Computed values

Ti$_2$NbCN$_2$ (space group #139), in the unit cell of Ti$_2$VCN$_2$
functional: PBEsol
density of states within about 0.2 eV of the Fermi level: 0.304 states/eV per atom
Drude plasma energy (mean over directions): 6.866 eV
Drude plasma energy (in the basal plane): 7.886 eV
Drude plasma energy (along c): 4.129 eV
resistivity times mean free path, ρλ (mean over directions): 8.056 10⁻¹⁶ Ω m²
resistivity times mean free path, ρλ (in the basal plane): 6.210 10⁻¹⁶ Ω m²

LiGaAs (space group #194)
functional: WC
remark: doubtful
density of states within about 0.2 eV of the Fermi level: 0.186 states/eV per atom

AgCuTi$_2$ (space group #156)
functional: r²SCAN+SOC
density of states within about 0.2 eV of the Fermi level: 0.743 states/eV per atom
mean Fermi velocity: 1.973 10⁵ m/s

HfMoN2 (space group P-6m2)
functional: PBE
density of states within about 0.2 eV of the Fermi level: 0.606 states/eV per atom
mean Fermi velocity: 2.813 10⁵ m/s

hcp lutetium, under uniaxial strain of +1% in the [0001] direction
functional: PBE+SOC
density of states within about 0.2 eV of the Fermi level: 1.649 states/eV per atom
mean Fermi velocity: 3.073 10⁵ m/s

D022 titanium trialuminide (space group #139), P = 3 GPa
functional: PBE
density of states within about 0.2 eV of the Fermi level: 0.430 states/eV per atom
mean Fermi velocity: 4.651 10⁵ m/s

AgZn (space group #227), in the unit cell of LiZn
functional: r²SCAN+rVV10
density of states within about 0.2 eV of the Fermi level: 0.220 states/eV per atom
mean Fermi velocity: 15.25 10⁵ m/s

LaAlSi (space group #187)
functional: PBEsol
remark: doubtful
density of states within about 0.2 eV of the Fermi level: 0.216 states/eV per atom
Drude plasma energy (along c): 1.769 eV
experiment: LaAlSi (I41md): plasma energy = 1.49 eV (single crystal, 295 K, infrared reflectivity)

ordered W$_{0.25}$Mo$_{0.75}$ (space group #123)
functional: PBEsol
density of states within about 0.2 eV of the Fermi level: 0.570 states/eV per atom
mean Fermi velocity: 6.071 10⁵ m/s
Drude plasma energy (mean over directions): 8.262 eV
Drude plasma energy (in the basal plane): 8.254 eV
Drude plasma energy (along c): 8.278 eV
resistivity times mean free path, ρλ (mean over directions): 6.443 10⁻¹⁶ Ω m²

HfSnTiN3 (space group I4mm)
functional: r²SCAN+SOC
density of states within about 0.2 eV of the Fermi level: 0.344 states/eV per atom

Cr3Si-type Nb$_3$Rh
functional: PBE
density of states within about 0.2 eV of the Fermi level: 0.771 states/eV per atom

C16 Al$_2$Cu, P = 1.5 GPa
functional: RPBE
density of states within about 0.2 eV of the Fermi level: 0.333 states/eV per atom

AgCuSn (space group #216)
functional: r²SCAN
density of states within about 0.2 eV of the Fermi level: 0.346 states/eV per atom
mean Fermi velocity: 12.05 10⁵ m/s
shear modulus (Hill average): 23.41 GPa
Young's modulus (Hill average): 64.49 GPa
elastic constant C11: 116.7 GPa
elastic constant C12: 73.21 GPa

RhRu3 (space group P-6m2)
functional: LDA
density of states within about 0.2 eV of the Fermi level: 0.812 states/eV per atom
mean Fermi velocity: 5.673 10⁵ m/s

InPd (space group P-6m2)
functional: PBEsol
density of states within about 0.2 eV of the Fermi level: 0.439 states/eV per atom
mean Fermi velocity: 7.537 10⁵ m/s
Drude plasma energy (mean over directions): 6.952 eV
Drude plasma energy (in the basal plane): 6.230 eV
Drude plasma energy (along c): 8.208 eV
resistivity times mean free path, ρλ (mean over directions): 9.438 10⁻¹⁶ Ω m²

CaZn$_2$Sb$_2$ (space group #164)
functional: PBE
density of states within about 0.2 eV of the Fermi level: 0.036 states/eV per atom

Ge2SiC (space group P-4m2), -3% biaxial strain in the (001) plane
functional: r²SCAN+rVV10
density of states within about 0.2 eV of the Fermi level: 0.058 states/eV per atom
energy relative to the unstrained cell: 22.14 meV/atom
mean in-plane stress, positive in tension: -7.500 GPa

L12 AuCu$_3$
functional: r²SCAN
density of states within about 0.2 eV of the Fermi level: 0.277 states/eV per atom

CdI2-type palladium ditelluride, under uniaxial strain of -3% in the [11$\bar{2}$0] direction
functional: PBEsol
density of states within about 0.2 eV of the Fermi level: 0.480 states/eV per atom
mean Fermi velocity: 6.820 10⁵ m/s
Drude plasma energy (mean over directions): 5.830 eV
resistivity times mean free path, ρλ (mean over directions): 12.42 10⁻¹⁶ Ω m²
energy relative to the unstrained cell: 5.181 meV/atom
uniaxial stress, positive in tension: -2.256 GPa
experiment: unstrained PdTe2 (P-3m1): plasma energy = 4.5 eV (in the basal plane, 10 K, infrared reflectivity)

YAgSb$_2$ (space group #129)
functional: PBE+SOC
density of states within about 0.2 eV of the Fermi level: 0.274 states/eV per atom

hcp magnesium (space group #194)
functional: r²SCAN
remark: doubtful
density of states within about 0.2 eV of the Fermi level: 0.337 states/eV per atom

Pt$_3$Ir (space group #187)
functional: PBE
density of states within about 0.2 eV of the Fermi level: 1.742 states/eV per atom
mean Fermi velocity: 3.127 10⁵ m/s

B2 MgAg, +4.5% biaxial strain in (001), no Poisson relaxation
functional: r²SCAN
density of states within about 0.2 eV of the Fermi level: 0.279 states/eV per atom
mean Fermi velocity: 12.98 10⁵ m/s
Drude plasma energy (mean over directions): 8.397 eV
Drude plasma energy (in the basal plane): 8.415 eV
Drude plasma energy (along c): 8.360 eV
resistivity times mean free path, ρλ (mean over directions): 9.620 10⁻¹⁶ Ω m²

yttrium monotelluride (space group #187), in the unit cell of ZrTe
functional: LDA
density of states within about 0.2 eV of the Fermi level: 1.211 states/eV per atom
mean Fermi velocity: 2.857 10⁵ m/s